Computed values

BaTiO3 in Cmc21 | DFT-r2SCAN (remark: without LO-TO splitting) | highest-frequency Γ mode without LO–TO splitting 790 1/cm [expt.: BaTiO3 (P4mm): highest zone-centre phonon = 515 cm⁻¹ (single crystal, Raman)]
KNa2Pb3Mg3In3Se12 in Imma | DFT-r2SCAN (remark: without LO-TO splitting) | highest-frequency Γ mode without LO–TO splitting 279 1/cm